Q: What does PBEsol0 give for In8 S1 Se1 Te6 (Cmm2)?
A: The calculated band gap is 1.06 eV.

Task: estimate the PBE result for Mo1 S8 Ti3 (P-6m2) (+1.6% uniaxial strain along [11-20]).
Answer: calculated band gap 0.00 eV

Task: estimate the LAK result for Fe1 Sb2 Sc3 Y3 (Amm2) (-1% uniaxial strain along [010]).
Answer: calculated band gap 0.00 eV

Q: What does PBE give for Mo6 Pt1 Ti1 (Pm-3)?
A: The calculated band gap is 0.00 eV.

Q: What does rVV10 give for alpha-PtO2 (P-3m1)?
A: The calculated band gap is 1.19 eV.
In experiments on PtO2 (P-3m1), the band gap is 1.8 eV (nanostructure, quoted from Jin et al.).

Q: What does SCAN give for Li1 Na5 Se6 (P-62m) (at 1.5 GPa)?
A: The calculated band gap is 0.00 eV.

Task: estimate the GW (G0W0@PBE) result for rock-salt LiCl (Fm-3m) (at 3 GPa).
Answer: calculated band gap 9.53 eV
When LiCl (NaCl structure, Fm-3m) at ambient pressure is measured, the band gap is 9.4 eV.

Task: estimate the rev-vdW-DF2 result for NbW3Se5Te3 (Cm) (+3% biaxial strain in the (100) plane).
Answer: calculated band gap 0.00 eV

Q: What does PBEsol give for Ag1 O6 Sb1 Ti2 (R3)?
A: The calculated band gap is 2.13 eV.

Q: What does PBEsol give for B1 Mn1 Ti1 (Fmmm)?
A: The calculated band gap is 0.00 eV.

Q: What does PBEsol give for C1 Ge1 Si1 Sn1 (Cm) (+0.75% biaxial strain in the (001) plane)?
A: The calculated band gap is 0.00 eV.

Task: estimate the HSE06+D3(BJ) result for a sheet of Ga1 In1 Se2 (-0.75% biaxial strain in its plane).
Answer: calculated band gap 2.71 eV

Q: What does PBE give for Li2 Nb1 O6 Ta1 (R-3) (+2.4% biaxial strain in the (0001) plane, other dimensions held)?
A: The calculated band gap is 2.71 eV.

Q: What does PBEsol give for Bi1 Hg2 K2 Sb1 (P-6m2) (at 1 GPa)?
A: The calculated band gap is 0.00 eV.

Task: estimate the PBE+D3(BJ) result for Ga2 Se1 Te1 (R3m).
Answer: calculated band gap 0.31 eV
Experimentally, GaTe0.5Se0.5 (alloy, monoclinic, C2/m) has a band gap of 1.8 eV (nanostructure, photoluminescence).

Q: What does PBE give for HfTiO4 (hafnium titanate) (F-43m)?
A: The calculated band gap is 4.00 eV.
When HfTiO4 (orthorhombic, Pbcn) is measured, the optical gap is 3.42 eV (nanostructure, nanocrystalline sputtered film, allowed indirect transition, optical transmission).

Task: estimate the r²SCAN result for C3 Hf1 N3 Ti5 (Cm).
Answer: calculated band gap 0.00 eV

Task: estimate the rev-vdW-DF2 result for S3 Se3 Sn2 Zr1 (P3m1).
Answer: calculated band gap 0.50 eV

Q: What does PBE give for ZrSi5C3Ge3 (Pm) (at 4 GPa)?
A: The calculated band gap is 0.00 eV.

Q: What does PBE give for TaGa3 (I4/mmm) (at 3 GPa)?
A: The calculated band gap is 0.00 eV.

Q: What does PBE give for Ni4 Ta1 Ti1 (F-43m)?
A: The calculated band gap is 0.00 eV.

Q: What does GLLB-SC give for PbS (Fm-3m) (on the lattice of BaS)?
A: The calculated band gap is 2.12 eV.
Measurements on unstrained PbS (galena, Fm-3m) find a band gap of 0.4 eV.

Task: estimate the PBE result for N5 Nb2 Ti2 Zr1 (Cm) (on the lattice of Hf2ZrTi2N5).
Answer: calculated band gap 0.00 eV

Q: What does r2SCAN+rVV10 give for Ag1 Au1 Mg2 (Fm-3m) (-1.5% biaxial strain in the (111) plane)?
A: The calculated band gap is 0.00 eV.